When r-boron nitride in R3m, rhombohedral (+3% uniaxial strain along [11-20]) is calculated with r2SCAN+rVV10, the computed band gap is 4.45 eV. In experiments on unstrained BN (3-layer polytype, R3m), the optical gap is 5.95 eV (8 K, micro-photoluminescence). When hafnium(IV) bromide in P2/c, monoclinic is calculated with DFT-LDA, the computed band gap is 3.22 eV. We ran r2SCAN+D3(BJ)-ATM on CGeTi2 MAX phase in P63/mmc, hexagonal (+1.5% biaxial strain in the (10-10) plane, other dimensions held) and found that its computed band gap is 0.00 eV. Experiment gives unstrained CGeTi2 (P63/mmc) a band gap of 0 eV (a metal, no gap). When CuNiRu2 in Pmm2, orthorhombic (on the lattice of Ru2PtNi) is calculated with HSE12s+SOC, the computed band gap is 0.00 eV. When hafnium titanate in I41md, tetragonal (+2.4% uniaxial strain along [001]) is calculated with hybrid DFT (HSE06), the computed band gap is 3.96 eV. Experimentally, HfTiO4 (orthorhombic, Pbcn) has an optical gap of 3.42 eV (film, annealed, indirect allowed transition, XPS Hf:Ti 0.38:0.62, optical absorption). We ran evGW@r2SCAN on AlF6La in Fm-3m, cubic and found that its computed band gap is 12.27 eV. We ran CAM-B3LYP+SOC on Br6F3Lu2Y in C2/m, monoclinic (-0.5% uniaxial strain along [001]) and found that its computed band gap is 7.73 eV. We ran DFT (r2SCAN) on M'-YTaO4 in P2/c (-1.5% biaxial strain in the (010) plane, other dimensions held) and found that its computed band gap is 4.59 eV. When unstrained YTaO4 (P2/c) is measured, the band gap is 5.1 eV (powder, absorption edge and luminescence excitation). We ran hybrid DFT (HSE06) on Ag2Co3Ru3 in P3m1, trigonal (remark: not the ground state) and found that its computed band gap is 0.00 eV. When PdTe4Zr in P-3m1, trigonal is calculated with WC, the computed band gap is 0.00 eV. We ran DSH on Na4Ag2Br5Cl in Cmmm and found that its computed band gap is 4.99 eV. When RbScSe2 in R-3m, rhombohedral is calculated with DD-PBE0, the computed band gap is 2.38 eV. We ran CAM-B3LYP on AsCd2I in I-42d, tetragonal (at 2 GPa) and found that its computed band gap is 3.90 eV. We ran PBEsol+DMFT on chromium gallium carbide in C2/m, monoclinic and found that its computed band gap is 0.00 eV. Experimentally, Cr2GaC (Cr2AlC type, P63/mmc) has a band gap of 0 eV (a metal, no gap). We ran hybrid DFT (HSE06) on O6Pb3Sn in R-3, rhombohedral (+2% uniaxial strain along [11-20]) and found that its computed band gap is 1.63 eV. When Ag2Se2Sr in R-3m, rhombohedral is calculated with B3LYP, the computed band gap is 1.29 eV. When Ag2As2BaCa in P-3m1, trigonal (-2% biaxial strain in the (11-20) plane) is calculated with hybrid DFT (HSE06), the computed band gap is 0.47 eV. We ran RS-DDH on Tl2HSBr in P21/m (-2% uniaxial strain along [100]) and found that its computed band gap is 2.65 eV. We ran hybrid DFT (HSE06) on Lu2NbBiO8 in C2 and found that its computed band gap is 3.03 eV. We ran hybrid DFT (HSE06) on Lu2S2Te in Immm, orthorhombic (on the lattice of Sc2S2Te) and found that its computed band gap is 1.84 eV. When As2CCa in R-3m, rhombohedral is calculated with DFT-LDA, the computed band gap is 0.44 eV. We ran GFN1-xTB (tight binding) on B3NP2 in Imm2 and found that its computed band gap is 2.08 eV. We ran DD-RSH-CAM on AlCl3 in R-3 (at 4.5 GPa) and found that its computed band gap is 8.41 eV. We ran OFR2 on inverse perovskite AlNSc3 and found that its computed band gap is 0.00 eV. We ran vdW-DF3-opt1 on mercuric molybdate in C2/c, monoclinic (+2.4% biaxial strain in the (100) plane) and found that its computed band gap is 2.15 eV. When CHfNZr in Pmn21, orthorhombic (on the lattice of HfMoCN) is calculated with hybrid DFT (HSE06), the computed band gap is 0.00 eV. When Cu3O4Sr in Cmmm, orthorhombic is calculated with hybrid DFT (HSE06) (remark: doubtful), the computed band gap is 2.65 eV. We ran hybrid DFT (HSE06) on In2N4ScY in P4/mmm, tetragonal (+3.6% biaxial strain in the (001) plane) and found that its computed band gap is 0.44 eV. When GaInLi2O4 in I-4, tetragonal (at 6 GPa) is calculated with hybrid DFT (HSE06), the computed band gap is 4.04 eV. When TaNb2MoP4 in Pmm2 is calculated with r2SCAN+D3(BJ)-ATM, the computed band gap is 0.00 eV. We ran GW (G0W0@r2SCAN) on CsI2 in C2/m and found that its computed band gap is 3.28 eV. We ran PBEsol+DMFT on CuNb2S5O in P1 and found that its computed band gap is 0.00 eV.